Simulation summary

ordered In0.25Al0.5Ga0.25As0.5Sb0.5 (Pm, no. 6) by PET-OMAD-S (machine-learned potential) -> atomic volume 27.1 Å^3/atom
CoN (F-43m) by SCAN -> atomic volume 9.4 Å^3/atom
magnesium metasilicate perovskite by r²SCAN0+SOC -> atomic volume 8.0 Å^3/atom [measured: volume 8.13 Å³/atom (diffraction)]
ScInAl2N4 (P2/m) by WC -> atomic volume 10.1 Å^3/atom